Computed values

GeSi5 (C2/m), -1.5% uniaxial strain along [001]
functional: DFT (PBEsol)
computed smallest direct gap: 0.587 eV

AgCuBr2 (R-3m)
functional: WC
remark: doubtful: the gap is so narrow that the bands may be crossed or inverted
computed smallest direct gap: 0.046 eV

NaKH2S2 (Pccm), on the lattice of NaAgH2S2
functional: DFT (PBE)
computed smallest direct gap: 3.262 eV

alpha-SnS (Pnma)
functional: DFT (LDA)
remark: doubtful
computed smallest direct gap: 1.041 eV
experiment: smallest direct gap 1.3 eV (alpha-SnS, orthorhombic Pnma, single crystal, 300 K, spectroscopic ellipsometry)

diamond (C)
functional: hybrid DFT (HSE06)
computed smallest direct gap: 7.009 eV
experiment: smallest direct gap 7.02 eV (diamond, single crystal, 295 K, reflectance)

MgZnO2 (P3m1), -3% uniaxial strain along [11-20]
functional: PBE0
computed smallest direct gap: 4.157 eV
experiment: MgZnO2 (alloy, P63mc): band gap 4.5 eV (film)

LaScO3 (P3m1), at 4.5 GPa
functional: B3LYP
computed smallest direct gap: 5.806 eV
experiment: LaScO3 (Pnma) at ambient pressure: band gap 6.0 eV (onset of optical conductivity)

half-Heusler LiMgP
functional: HSE06@PBE
computed smallest direct gap: 3.350 eV

MgTiO3 (I4/mcm)
functional: DFT (LDA)
computed smallest direct gap: 2.182 eV
experiment: MgTiO3 (R-3): band gap 3.7 eV (298 K)

BiSeI (Pnma)
functional: HSE06@PBE
computed smallest direct gap: 2.239 eV
experiment: BiSeI (Pnma): smallest direct gap 1.39 eV (film, room-temperature photoluminescence peak)

WMoSe2Te2 (P-6m2)
functional: B3PW91
computed smallest direct gap: 1.151 eV

Mg2ZnO3 (P-3m1), -1% biaxial strain in the (0001) plane
functional: rSCAN
computed smallest direct gap: 4.264 eV

HfZrSnS6 (P3m1), +0.75% biaxial strain in the (0001) plane
functional: HSE06@PBE
computed smallest direct gap: 2.601 eV

Ge2ZrSiO6 (Pmm2)
functional: HSE06@PBE
computed smallest direct gap: 3.428 eV

NaCl-type KH
functional: DFT (PBE)
computed smallest direct gap: 3.444 eV

Al3As2Sb (I-4m2)
functional: AM05
computed smallest direct gap: 1.148 eV